Calculated properties

MoHfN2 (space group P3m1), neutral nitrogen-site vacancy, 36-site supercell | GGA-PBEsol | mean density of states in a window of roughly ±0.4 eV centred on EF 0.457 states/eV per atom
Ni2PdPtSi4 (space group Pm) | GGA-PBEsol | mean density of states in a window of roughly ±0.4 eV centred on EF 0.256 states/eV per atom
MoTaSe3Te (space group P3m1), substitutional bismuth on the tellurium site, 1 in every 4 substituted | DFT-LDA | mean density of states in a window of roughly ±0.4 eV centred on EF 0.371 states/eV per atom
AlGaNAs (space group P3m1) | GGA-PBE | mean density of states in a window of roughly ±0.4 eV centred on EF 0.138 states/eV per atom
A15 IrNb3, neutral iridium-site vacancy, 32-site supercell | GGA-PBE | mean density of states in a window of roughly ±0.4 eV centred on EF 0.860 states/eV per atom
Pt3TeSe5 (space group P3m1) | r²SCAN | mean density of states in a window of roughly ±0.4 eV centred on EF 0.284 states/eV per atom
MnLaSi (space group P4/nmm) | GGA-PBEsol | mean density of states in a window of roughly ±0.4 eV centred on EF 0.865 states/eV per atom | spin polarisation of the electronic states near the Fermi level -46.11 % | largest atomic spin magnetic moment 1.722 μ_B [observed: ordered moment 3.27 μB (for Mn, at 1.4 K, by neutron diffraction, on a polycrystal)]
SnAg3 (space group P-6m2), substitutional bismuth on the tin site, 11.1% Bi doping | DFT-LDA | mean density of states in a window of roughly ±0.4 eV centred on EF 0.332 states/eV per atom